First-principles data

La₂BiTe (Cmme), biaxially strained by +0.75% in the (001) plane; hybrid DFT (HSE06); volume: 35 Å³/atom
Ga₂O₃ (Pbca); DFT (PBEsol); volume: 10 Å³/atom; vs measured: Ga2O3 (C2/m): volume 10.44 Å³/atom (273 K, diffraction)
BaSr₂S₃ (Immm); PBEsol+SOC; volume: 28 Å³/atom
Nb₅W₄Co (P4/mmm); SevenNet-0 (machine-learned potential) (remark: not the ground state); volume: 17 Å³/atom
In₂S₂Te (R3m), -2.25% uniaxial deformation along [0001]; r2SCAN+D3(BJ); volume: 25 Å³/atom
Mg₃Hg₃Se₄Te₂ (P3m1), P = 1 GPa; DFT (r2SCAN); volume: 29 Å³/atom
ScAlO3 (R-3c); hybrid DFT (HSE06); volume: 9 Å³/atom; vs measured: ScAlO3 (Pnma): volume 9.30 Å³/atom (diffraction)
ordered Cs₀.₇₅K₀.₂₅F (R3m); hybrid DFT (HSE06); volume: 26 Å³/atom